Calculations on rock-salt GaN (Fm-3m) (+2% [001] uniaxial strain) with DFT (LDA) yield an average volume per atom of 9.2 Å³ per atom. As measured, unstrained GaN (P63mc) has a volume of 11.52 Å³/atom (diffraction). Calculations on CH4 (C2/c) with rVV10 yield an average volume per atom of 8.7 Å³ per atom. With BEEF-vdW, we obtain for In3GaAs3Sb (Pmm2) a heat of formation of -0.19 eV atom⁻¹. Calculations on Ge3Si4 (R3m) with DFT-r2SCAN yield a cell length a of 3.914 Å, a lattice parameter c of 67.05 Å, a volumetric mass density of 3.698 g cm⁻³ and an average nearest-neighbor distance of 2.380 Å. With HSE06+D3, we obtain for trigonal Se (P3121) (+1.5% uniaxial strain along [1-100]) a lowest optical-branch frequency at the BZ center (negative for an imaginary mode) of 85.03 cm^-1. With DFT-r2SCAN, we obtain for rock-salt InAs (-1.5% [110] uniaxial strain) (remark: without LO-TO splitting) a highest phonon wavenumber at q = 0 (without LO–TO splitting) of 122 cm^-1. In experiments on unstrained InAs (zinc blende, F-43m), the highest zone-centre phonon is 218.7 cm⁻¹ (300 K, micro-Raman backscattering). With DFT-HSE06, we obtain for the Zr-Ni-Cu compound Zr4NiCu (I422) a lowest optical-branch frequency at the BZ center (negative for an imaginary mode) of 113.9 cm^-1. Calculations on the mercury fluoride HgF (I4/mmm) (pressure: 2 GPa) with LDA+SOC yield a calculated bandgap of 1.11 eV. With BEEF-vdW, we obtain for the platinum telluride PtTe5 (P-1) a D(E) averaged from about 0.4 eV below to about 0.4 eV above EF of 0.423 states/eV per atom. Calculations on the Ru-Co-Al compound Ru4CoAl5 (P4/mmm) with PBEsol+DMFT yield a largest paramagnetic-state d-shell local moment at long times of 0.151 μB, a highest instantaneous on-site magnetic moment of the d electrons of 1.398 μB and a quasiparticle mass enhancement of 1.226. With DFT (LDA), we obtain for LiAl3As2Se2 (P-4m2) a calculated bandgap of 1.71 eV. Calculations on L12 FePd3 (Pm-3m) (pressure: 2.5 GPa) with DFT-r2SCAN yield a cell length a of 3.844 Å, a volumetric mass density of 10.97 g cm⁻³, an average nearest-neighbor distance of 2.718 Å, a shortest bond length from Pd to its first coordination sphere of 2.718 Å, a longest Pd–X distance (X = first-shell neighbor) of 2.718 Å and a volume change of -1.298 %. Measurements on FePd3 (L1_2, Pm-3m) at ambient pressure find a = 3.848 Å. With DFT-r2SCAN, we obtain for the manganese silicide MnSi4 (Im-3m) (using the MnGe4 cell parameters) a D(E) averaged from about 0.2 eV below to about 0.2 eV above EF of 0.476 states/eV per atom, an electron spin polarization in an energy window around EF of 21.79 % and a max. atomic spin moment ms of 3.051 μB. With DFT-HSE06, we obtain for Nb4AuSiC2 (P-6m2) a calculated bandgap of 0.00 eV. Calculations on CaMgAu2Si (I-4m2) with r2SCAN+SOC yield a calculated bandgap of 0.00 eV. Calculations on the W-Mn-Pt compound WMn2Pt (P4/mmm) with DFT-PBEsol yield a net magnetization of 0.47 μB per atom.